Simulation summary

Task: estimate the DFT-r2SCAN result for Sr$_2$BeN$_2$ in I4/mmm, No. 139.
Answer: net moment 0.00 μB/atom

Q: What does DFT-r2SCAN give for the Li$_6$CuGa$_2$(11-23) surface in R-3m, No. 166?
A: The work function is 3.00 eV.

Task: estimate the DFT-r2SCAN result for the (102) surface of Ba2LaCu2TaO8 in P4/mmm (remark: perhaps lowered by a distortion).
Answer: surface energy 1.10 J/m2

Task: estimate the r2SCAN+U result for perovskite rubidium trifluoromanganate.
Answer: bulk modulus 69 GPa
Measurements on RbMnF3 (Pm-3m) find a bulk modulus of 67.5 GPa (perovskite, 300 K, adiabatic, ultrasonic pulse).

Q: What does r2SCAN+U give for Mg5VO6 in P2/m?
A: The energy of formation is -2.89 eV/atom.

Task: estimate the DFT-r2SCAN result for tolovkite (IrSbS) in P2$_1$3, No. 198.
Answer: energy of formation -0.59 eV/atom

Task: estimate the DFT-r2SCAN result for TiWP2 in Imm2.
Answer: calculated band gap 0.00 eV

Task: estimate the r2SCAN+rVV10 result for KZnAs in P6$_3$/mmc, No. 194.
Answer: volume 25.7 Å³/atom
Measurements on KZnAs (P63/mmc) find a volume of 26.43 Å³/atom (diffraction).

Task: estimate the DFT-r2SCAN result for the C$_6$H$_{12}$PN$_3$(10-11) surface in R3m, No. 160.
Answer: surface energy 0.05 J/m2

Q: What does DFT-r2SCAN give for YZr$_5$N$_6$ in C2/m, No. 12?
A: The density is 7.02 g/cm³, the energy above competing phases is 22 meV/atom, the cohesive energy is 7.05 eV/atom and the states at Fermi level is 0.31 per eV per atom.

Q: What does DFT-HSE06 give for GaGe$_2$Sb in I-42d, No. 122?
A: The calculated least direct gap is 0.41 eV and the calculated band gap with spin-orbit coupling is 0.27 eV.

Q: What does DFT-r2SCAN give for TiV$_2$C$_2$ in Immm, No. 71?
A: The bulk modulus is 213 GPa.

Task: estimate the DFT-r2SCAN result for 1T-ZrSe2 in P-3m1.
Answer: volume 26.9 Å³/atom

Q: What does DFT-r2SCAN give for Zr$_5$Co in Cmcm, No. 63 (no spin)?
A: The density is 6.82 g/cm³, the cohesive energy is 5.55 eV/atom and the states at Fermi level is 0.924 per eV per atom.

Q: What does r2SCAN+DMFT at 600 K with a fixed double counting, paramagnetic give for CaNiGeN in P4/nmm, No. 129 (double counting: fixed, bands: r2scan, kelvin: 600)?
A: The paramagnet's gap by DMFT is 0.0 eV, the mass enhancement by DMFT is 1.13, the electronic heat capacity coefficient γ by DMFT, per formula unit is 3.4 mJ/(mol K²), the paramagnet's largest lasting local moment along one axis by DMFT is 0.02 μB and the largest instantaneous local moment along one axis by DMFT is 0.976 μB.

Task: estimate the DFT-r2SCAN result for Sr$_6$P$_3$N in R-3, No. 148.
Answer: net moment 0.00 μB/atom